DFT results

Crystal	Space group	experimental value	Functional	Remark	Result
NbBaO3	P23, cubic	-	r²SCAN	-	formation energy from the elements -2.92 eV atom⁻¹
ZnK4O3	Cc, monoclinic	-	r²SCAN	-	static dielectric constant ε0 9.5
Sn2Au3Sb	P63/mmc, hexagonal	-	r2SCAN+rVV10	-	spin polarization P of the electric current (P < 0 for minority spin) 0.00 %; root mean square Fermi velocity 10.10 10⁵ m/s; ωp,min over all directions 6.60 eV; ρλ figure of merit 10.8 10⁻¹⁶ Ω m²; best-axis ρλ product 10.4 10⁻¹⁶ Ω m²; resistivity scaling figure of merit ρ0 × λ (worst axis) 11.8 10⁻¹⁶ Ω m²
ordered Na0.2Li0.8F	R-3m, rhombohedral	-	r²SCAN	-	average volume per atom 8.8 Å³ per atom
Sn19Cu4Ba4	I-43m, cubic	-	r2SCAN+rVV10	-	calculated E_gap 0.00 eV
BeBaGe	P63/mmc, hexagonal	-	GGA-PBEsol	-	hardening of the highest Raman-active phonon for 1% linear compression 21.2 cm^-1
Bi2ZrCs2	Ibam, orthorhombic	-	r²SCAN	-	rigidity modulus 4 GPa; Young's modulus (Y) 12 GPa
PbSi2O6	C2/c, monoclinic	-	r2SCAN+rVV10	-	magnetization M 0.00 μB/atom
IrMgCa4	F-43m, cubic	-	r²SCAN	-	average volume per atom 30.1 Å³ per atom
La2GeTe	R-3m, rhombohedral	-	r2SCAN+rVV10	-	average volume per atom 32.5 Å³ per atom
LiBeN	P4/nmm	LiBeN (P21/c): volume = 8.58 Å³/atom (diffraction)	r2SCAN+rVV10	-	average volume per atom 7.1 Å³ per atom
KNaSnSi3As6	P-1	-	HSE	-	calculated minimum direct energy gap 1.61 eV
Li2Lu2Y4N7	R-3m	-	a learned potential, harmonic, on a structure that the potential relaxed and DFT didn't	-	lowest Γ-point optical phonon frequency from a machine-learned potential (negative if imaginary) 56 cm^-1; ML-potential frequency of the top Gamma-point phonon excluding the LO shift 580 cm^-1; MLIP-predicted frequency of the softest cell-doubling mode (negative for an unstable mode) 31 cm^-1; most negative phonon frequency (MLIP, 0 if no imaginary modes) 0 cm^-1; upper limit of the phonon spectrum predicted by an ML potential 580 cm^-1; mean phonon frequency ⟨ω⟩ (MLIP) 318 cm^-1
HoS2	P4/nmm, tetragonal	-	r²SCAN	4f moments left out	magnetization M 0.00 μB/atom
Bi2TlTe3	P-3m1, trigonal	-	r2SCAN+rVV10	-	formation energy from the elements -0.22 eV atom⁻¹
LiZnGaO3	C222	-	HSE	-	calculated minimum direct energy gap 3.87 eV; calculated density 4.74 g/cc; decomposition energy ΔEd (compound minus competing phases) 22 meV atom⁻¹